Computed values

TiCl3 (titanium(III) chloride), 2D form; AM05; largest on-site spin moment 0.895 μ_B
tetragonal Ca3BN3 in P4/mmm, #123, neutral V_{N} center (5-fold site), 28 atoms/cell; GGA-PBEsol; largest on-site spin moment 0.053 μ_B
hexagonal VCsBr3(11-20) in P6_3/mmc, #194, 14.9-Å-thick slab; GGA-PBE (remark: not the ground state); largest on-site spin moment 2.719 μ_B
cadmium chromium sulfide thiospinel; HSE; largest on-site spin moment 3.107 μ_B [observed: ordered moment 3 μB (normal cubic spinel, single crystal, for Cr, 2 K, SQUID magnetometry)]